| compound | space group | functional | result | experiment |
|---|---|---|---|---|
| cubic Ge1 O8 Zr3 | P-43m | rigid-ion Morse (force field) | Voigt–Reuss–Hill shear modulus 89.03 GPa; VRH-averaged elastic modulus E 239.4 GPa; elastic stiffness constant C11 503.5 GPa; elastic stiffness constant C12 132.9 GPa; elastic stiffness constant C44 51.86 GPa; νH 0.344 | - |
| WNbZrSnS8 | P-1 | SevenNet-l3i5 (machine-learned potential) | Voigt–Reuss–Hill shear modulus 18.99 GPa; VRH-averaged elastic modulus E 48.43 GPa; νH 0.275; polycrystalline P-wave velocity 3.642 km s⁻¹; isotropic aggregate VS 2.029 km s⁻¹; ΘD (elastic) 239.0 K | - |
| tetragonal Al1 Ru1 Y2 | P4/mmm | MACE-MPA-0 (machine-learned potential) | Voigt–Reuss–Hill shear modulus 41.05 GPa; VRH-averaged elastic modulus E 105.9 GPa; elastic stiffness constant C11 144.2 GPa; elastic stiffness constant C12 51.47 GPa; elastic stiffness constant C13 67.77 GPa; elastic stiffness constant C33 98.73 GPa | - |
| tetragonal Ba1 N2 Sn1 | I-42d | PET-OMAD-S (machine-learned potential) | Voigt–Reuss–Hill shear modulus 29.28 GPa; VRH-averaged elastic modulus E 78.59 GPa; elastic stiffness constant C11 191.3 GPa; elastic stiffness constant C12 60.93 GPa; elastic stiffness constant C13 60.11 GPa; elastic stiffness constant C33 78.51 GPa | - |
| Sn4P5N3 | R3 | PET-OMAD-S (machine-learned potential) | Voigt–Reuss–Hill shear modulus 44.44 GPa; VRH-averaged elastic modulus E 113.5 GPa; largest normal-mode wavenumber at the simulation cell's Brillouin-zone center 701.1 1/cm; enthalpy of mixing ΔH_mix from the Pa-3 end members SnN₂ and SnP₂ 61.55 meV/atom; νH 0.277; polycrystalline P-wave velocity 5.112 km s⁻¹ | - |
| tetragonal In2 Pb1 Rb2 Sn1 | P4mm | LDA | Voigt–Reuss–Hill shear modulus 10.51 GPa; VRH-averaged elastic modulus E 27.37 GPa; elastic stiffness constant C11 40.46 GPa; elastic stiffness constant C12 23.23 GPa; elastic stiffness constant C13 13.21 GPa; elastic stiffness constant C33 32.09 GPa | - |
| orthorhombic Be1 Te2 Zn1 | Pmc2₁ | PET-MAD-S 1.6 (machine-learned potential) | Voigt–Reuss–Hill shear modulus 30.47 GPa; VRH-averaged elastic modulus E 76.05 GPa; νH 0.248; polycrystalline P-wave velocity 4.122 km s⁻¹; isotropic aggregate VS 2.386 km s⁻¹; ΘD (elastic) 267.6 K | - |
| tetragonal Al2 Ru1 | I4/mmm | PET-OMAD-S (machine-learned potential) | Voigt–Reuss–Hill shear modulus 108.9 GPa; VRH-averaged elastic modulus E 268.0 GPa; elastic stiffness constant C11 281.1 GPa; elastic stiffness constant C12 114.9 GPa; elastic stiffness constant C13 112.4 GPa; elastic stiffness constant C33 254.9 GPa | - |
| Ga4BNP4 | R3m | PET-OMAD-S (machine-learned potential) | Voigt–Reuss–Hill shear modulus 57.05 GPa; VRH-averaged elastic modulus E 144.2 GPa; elastic stiffness constant C11 175.7 GPa; elastic stiffness constant C12 63.36 GPa; elastic stiffness constant C13 52.93 GPa; elastic stiffness constant C33 231.8 GPa | - |
| tetragonal Al5 Ni4 Rh1 | P4/mmm | PET-OMat-S (machine-learned potential) | Voigt–Reuss–Hill shear modulus 77.51 GPa; VRH-averaged elastic modulus E 200.8 GPa; elastic stiffness constant C11 224.9 GPa; elastic stiffness constant C12 128.8 GPa; elastic stiffness constant C13 138.0 GPa; elastic stiffness constant C33 213.1 GPa | - |
| tetragonal Cd1 Hg2 Te5 Zn2 | I-4m2 | Stillinger-Weber (force field) | Voigt–Reuss–Hill shear modulus 17.56 GPa; VRH-averaged elastic modulus E 46.79 GPa; elastic stiffness constant C11 76.10 GPa; elastic stiffness constant C12 29.17 GPa; elastic stiffness constant C13 36.20 GPa; elastic stiffness constant C33 63.39 GPa | - |
| tetragonal Au1 Nb1 Ti1 | P4/nmm | SevenNet-0 (machine-learned potential) | Voigt–Reuss–Hill shear modulus 23.65 GPa; VRH-averaged elastic modulus E 67.42 GPa; elastic stiffness constant C11 165.4 GPa; elastic stiffness constant C12 140.9 GPa; elastic stiffness constant C13 137.3 GPa; elastic stiffness constant C33 206.0 GPa | - |
| CsBaHgSb | F-43m | PET-MAD-S 1.6+D3(BJ) (machine-learned potential) | Voigt–Reuss–Hill shear modulus 11.27 GPa; VRH-averaged elastic modulus E 29.21 GPa; elastic stiffness constant C11 34.19 GPa; elastic stiffness constant C12 18.62 GPa; elastic stiffness constant C44 14.45 GPa; νH 0.295 | - |
| orthorhombic Br2 I1 La1 | Cmc2₁ | SevenNet-l3i5+D3(BJ) (machine-learned potential) | Voigt–Reuss–Hill shear modulus 11.49 GPa; VRH-averaged elastic modulus E 29.31 GPa; largest normal-mode wavenumber at the simulation cell's Brillouin-zone center 152.7 1/cm; enthalpy of mixing ΔH_mix from the Cmcm end members LaI₃ and LaBr₃ 11.47 meV/atom; νH 0.275 | - |
| YInSc2Ga2N6 | Cm | PET-OMat-S (machine-learned potential) | Voigt–Reuss–Hill shear modulus 45.44 GPa; VRH-averaged elastic modulus E 116.7 GPa; νH 0.284; polycrystalline P-wave velocity 5.207 km s⁻¹; isotropic aggregate VS 2.858 km s⁻¹; ΘD (elastic) 404.8 K | - |
| rhombohedral Hg1 S3 Se1 Zn3 | R3m | Stillinger-Weber (force field) | Voigt–Reuss–Hill shear modulus 32.63 GPa; VRH-averaged elastic modulus E 86.93 GPa; elastic stiffness constant C11 134.9 GPa; elastic stiffness constant C12 66.63 GPa; elastic stiffness constant C13 59.54 GPa; elastic stiffness constant C33 135.8 GPa | - |
| rhombohedral Ge1 Sc2 Te1 | R-3m | PET-MAD-S 1.6 (machine-learned potential) | Voigt–Reuss–Hill shear modulus 48.44 GPa; VRH-averaged elastic modulus E 115.4 GPa; elastic stiffness constant C11 123.7 GPa; elastic stiffness constant C12 25.27 GPa; elastic stiffness constant C13 35.59 GPa; elastic stiffness constant C33 121.2 GPa | - |
| monoclinic Ga4 In2 P5 Sb1 | Cm | PET-OMAD-S (machine-learned potential) | Voigt–Reuss–Hill shear modulus 33.12 GPa; VRH-averaged elastic modulus E 85.24 GPa; largest normal-mode wavenumber at the simulation cell's Brillouin-zone center 363.5 1/cm; enthalpy of mixing ΔH_mix from the Cmc21 end members InGa₂P₃ and InGa₂Sb₃ 31.89 meV/atom; νH 0.287; Vickers hardness (empirical model) 5.001 GPa | - |
| tetragonal ordered InP₀.₂As₀.₈ | I-4 | PET-OMAD-S (machine-learned potential) | Voigt–Reuss–Hill shear modulus 26.48 GPa; VRH-averaged elastic modulus E 68.52 GPa; elastic stiffness constant C11 84.23 GPa; elastic stiffness constant C12 37.39 GPa; elastic stiffness constant C13 44.15 GPa; elastic stiffness constant C33 78.02 GPa | - |
| orthorhombic Al3 Cu1 Sm6 Zn2 | Cmmm | PET-OMat-S (machine-learned potential) | Voigt–Reuss–Hill shear modulus 23.76 GPa; VRH-averaged elastic modulus E 62.45 GPa; largest normal-mode wavenumber at the simulation cell's Brillouin-zone center 238.8 1/cm; enthalpy of mixing ΔH_mix from the P4/mmm end members Sm₂ZnAl and Sm₂CuAl 3.588 meV/atom; νH 0.314; polycrystalline P-wave velocity 3.609 km s⁻¹ | - |
| CGeSi8 | R3m | PET-MAD-S 1.6 (machine-learned potential) | Voigt–Reuss–Hill shear modulus 58.69 GPa; VRH-averaged elastic modulus E 146.5 GPa; elastic stiffness constant C11 168.6 GPa; elastic stiffness constant C12 58.13 GPa; elastic stiffness constant C13 49.86 GPa; elastic stiffness constant C33 222.8 GPa | - |
| tetragonal Al1 B1 Ga2 Sb4 | P-42m | PET-OMAD-S (machine-learned potential) | Voigt–Reuss–Hill shear modulus 29.47 GPa; VRH-averaged elastic modulus E 75.61 GPa; elastic stiffness constant C11 87.70 GPa; elastic stiffness constant C12 44.69 GPa; elastic stiffness constant C13 43.79 GPa; elastic stiffness constant C33 82.58 GPa | - |
| rhombohedral Ni5 Sn1 | R32 | MACE-MPA-0 (machine-learned potential) | Voigt–Reuss–Hill shear modulus 61.90 GPa; VRH-averaged elastic modulus E 165.8 GPa; elastic stiffness constant C11 265.5 GPa; elastic stiffness constant C12 150.3 GPa; elastic stiffness constant C13 104.8 GPa; elastic stiffness constant C33 293.9 GPa | - |
| SrCO3 | R3m | SevenNet-0 (machine-learned potential) | Voigt–Reuss–Hill shear modulus 27.28 GPa; VRH-averaged elastic modulus E 68.91 GPa; elastic stiffness constant C11 125.3 GPa; elastic stiffness constant C12 39.84 GPa; elastic stiffness constant C13 25.55 GPa; elastic stiffness constant C33 51.10 GPa | SrCO3 (Pnma): shear modulus = 31 GPa (Brillouin scattering) |
| KInH2 | Cmcm | PBEsol | Voigt–Reuss–Hill shear modulus 9.94 GPa; VRH-averaged elastic modulus E 24.79 GPa; largest normal-mode wavenumber at the simulation cell's Brillouin-zone center 1473 1/cm; νH 0.248; polycrystalline P-wave velocity 3.095 km s⁻¹; isotropic aggregate VS 1.792 km s⁻¹ | - |
| MgBeSi2As4 | I-4 | SevenNet-l3i5 (machine-learned potential) | Voigt–Reuss–Hill shear modulus 24.67 GPa; VRH-averaged elastic modulus E 65.65 GPa; elastic stiffness constant C11 85.18 GPa; elastic stiffness constant C12 53.42 GPa; elastic stiffness constant C13 54.14 GPa; elastic stiffness constant C33 87.23 GPa | - |
| monoclinic Bi2 O8 Sc1 Y1 | P2 | MACE-MPA-0 (machine-learned potential) | Voigt–Reuss–Hill shear modulus 49.93 GPa; VRH-averaged elastic modulus E 131.9 GPa; largest normal-mode wavenumber at the simulation cell's Brillouin-zone center 591.4 1/cm; enthalpy of mixing ΔH_mix from the P2/c end members YBiO₄ and ScBiO₄ 14.44 meV/atom; νH 0.321; polycrystalline P-wave velocity 5.298 km s⁻¹ | - |
| trigonal S2 Se1 Te1 Zn4 | P3m1 | PBEsol | Voigt–Reuss–Hill shear modulus 29.18 GPa; VRH-averaged elastic modulus E 76.16 GPa; elastic stiffness constant C11 106.5 GPa; elastic stiffness constant C12 47.47 GPa; elastic stiffness constant C13 38.13 GPa | - |
| rhombohedral Al3 Ga1 In3 P7 | R3m | PET-MAD-S 1.6 (machine-learned potential) | Voigt–Reuss–Hill shear modulus 38.70 GPa; VRH-averaged elastic modulus E 98.59 GPa; elastic stiffness constant C11 130.5 GPa; elastic stiffness constant C12 46.98 GPa; elastic stiffness constant C13 37.75 GPa; elastic stiffness constant C33 147.6 GPa | - |
| cubic In3 Zn1 | Pm-3m | PET-OMAD-S (machine-learned potential) | Voigt–Reuss–Hill shear modulus 8.13 GPa; VRH-averaged elastic modulus E 22.94 GPa; elastic stiffness constant C11 48.70 GPa; elastic stiffness constant C12 39.43 GPa; elastic stiffness constant C44 11.85 GPa; νH 0.410 | - |
| cubic Ca1 In1 Mg1 Sc1 | F-43m | PET-OMAD-S (machine-learned potential) | Voigt–Reuss–Hill shear modulus 25.17 GPa; VRH-averaged elastic modulus E 63.68 GPa; elastic stiffness constant C11 58.66 GPa; elastic stiffness constant C12 38.37 GPa; elastic stiffness constant C44 45.47 GPa; νH 0.265 | - |
| monoclinic Cd1 Cu1 Hg1 Mg1 O4 | Cm | PET-OMat-S (machine-learned potential) | Voigt–Reuss–Hill shear modulus 21.92 GPa; VRH-averaged elastic modulus E 60.19 GPa; νH 0.373; polycrystalline P-wave velocity 3.976 km s⁻¹; isotropic aggregate VS 1.790 km s⁻¹; ΘD (elastic) 248.8 K | - |